{"formula": "NaCl-type caesium hydride", "xc": "GGA-PBEsol", "bulk elastic modulus [GPa]": 10, "experiment": "bulk modulus = 8 GPa (powder, high-pressure X-ray diffraction)"}
{"formula": "NbTa2", "sg": "#164", "xc": "GGA-PBEsol", "bulk elastic modulus [GPa]": 199}
{"formula": "ordered InP0.75As0.25", "sg": "#215", "xc": "GGA-PBEsol", "bulk elastic modulus [GPa]": 64}
{"formula": "rock-salt sodium iodide", "xc": "GGA-PBEsol", "bulk elastic modulus [GPa]": 17, "experiment": "bulk modulus = 15.95 GPa"}
{"formula": "CsRbO6Br2", "sg": "#160", "xc": "GGA-PBEsol", "bulk elastic modulus [GPa]": 18}
{"formula": "zircon-type lutetium orthophosphate", "sg": "#141", "xc": "GGA-PBEsol", "bulk elastic modulus [GPa]": 157, "experiment": "bulk modulus = 169.3 GPa (Hill average of elastic constants measured by Brillouin scattering)"}
{"formula": "wurtzite ZnS", "sg": "P63mc", "case": "started as wurtzite", "xc": "GGA-PBEsol", "bulk elastic modulus [GPa]": 79, "experiment": "bulk modulus = 76 GPa (single crystal)"}
{"formula": "hexagonal hafnium diboride", "case": "at 2.5 GPa", "xc": "PET-OMAD-S (machine-learned potential)", "bulk elastic modulus [GPa]": 232, "experiment": "HfB2 (P6/mmm): bulk modulus = 282 GPa (powder, radial X-ray diffraction under pressure)"}
{"formula": "AlWMoNi", "sg": "#216", "xc": "DFT-LDA", "bulk elastic modulus [GPa]": 240}
{"formula": "α-caesium chloride", "sg": "#221", "case": "at 4.5 GPa", "xc": "GGA-PBEsol", "bulk elastic modulus [GPa]": 40, "experiment": "CsCl (CsCl type, Pm-3m) at ambient pressure: bulk modulus = 18.2 GPa"}
{"formula": "MgPdBi", "sg": "#216", "xc": "GGA-PBEsol", "bulk elastic modulus [GPa]": 80}
{"formula": "ordered Rb0.25K0.75Cl", "sg": "#221", "xc": "GGA-PBEsol", "bulk elastic modulus [GPa]": 18, "experiment": "Rb0.25K0.75Cl (alloy, rock salt, Fm-3m): bulk modulus = 17.32 GPa (300 K, adiabatic, from single-crystal constants, resonance)"}
{"formula": "TiSiC2", "sg": "#115", "case": "+2% biaxial strain in the (110) plane", "xc": "GGA-PBEsol", "bulk elastic modulus [GPa]": 180}
{"formula": "LiScAl6", "sg": "#225", "xc": "GGA-PBEsol", "bulk elastic modulus [GPa]": 80}
{"formula": "TaVN2", "sg": "#25", "xc": "GGA-PBEsol", "bulk elastic modulus [GPa]": 348}
{"formula": "TiCuAl", "sg": "#107", "xc": "r2SCAN meta-GGA", "bulk elastic modulus [GPa]": 134}
{"formula": "ordered Al0.75Ga0.25As", "sg": "#215", "xc": "GGA-PBEsol", "bulk elastic modulus [GPa]": 71}
{"formula": "zinc-blende beryllium sulphide", "xc": "PET-OMAD-S (machine-learned potential)", "bulk elastic modulus [GPa]": 93, "experiment": "bulk modulus = 105 GPa"}
{"formula": "alpha-Sn", "sg": "Fd-3m", "case": "-0.8% biaxial strain in the (110) plane", "xc": "GGA-PBEsol", "bulk elastic modulus [GPa]": 44, "experiment": "unstrained Sn (diamond cubic (alpha), Fd-3m): bulk modulus = 43 GPa"}
{"formula": "tin antimonide (SnSb)", "sg": "#225", "case": "on the lattice of SnAs", "xc": "r2SCAN meta-GGA", "bulk elastic modulus [GPa]": 137}
{"formula": "ordered Hf0.25Zr0.75N", "sg": "#187", "xc": "PET-MAD-S 1.6 (machine-learned potential)", "bulk elastic modulus [GPa]": 235}
{"formula": "wurtzite BeTe", "sg": "P63mc", "xc": "GGA-PBEsol", "bulk elastic modulus [GPa]": 60, "experiment": "BeTe (F-43m): bulk modulus = 66.8 GPa"}
{"formula": "In2GaN3", "sg": "#164", "xc": "GGA-PBEsol", "bulk elastic modulus [GPa]": 191}
{"formula": "WCu2Pt", "sg": "#123", "xc": "GGA-PBEsol", "bulk elastic modulus [GPa]": 227}
{"formula": "Cu2RhAg", "sg": "P3m1", "xc": "PET-OMat-S (machine-learned potential)", "bulk elastic modulus [GPa]": 145}
{"formula": "MgCdO2", "sg": "P4/mmm", "xc": "DFT-LDA", "bulk elastic modulus [GPa]": 165}
{"formula": "Heusler ScPd2Sn", "xc": "GGA-PBEsol", "bulk elastic modulus [GPa]": 142}
{"formula": "Ti3InGe", "sg": "Pm-3m", "xc": "GGA-PBEsol", "bulk elastic modulus [GPa]": 95}
{"formula": "ordered ZnS0.5Te0.5", "sg": "#156", "xc": "GGA-PBEsol", "bulk elastic modulus [GPa]": 61}
{"formula": "WTaCSi", "sg": "#25", "xc": "PET-OMat-S (machine-learned potential)", "bulk elastic modulus [GPa]": 224}
{"formula": "CdAgSb", "sg": "#216", "xc": "PET-OMAD-S (machine-learned potential)", "bulk elastic modulus [GPa]": 68}
{"formula": "beryllium dihydride (BeH2)", "sg": "#152", "xc": "PET-OMAD-S (machine-learned potential)", "bulk elastic modulus [GPa]": 29}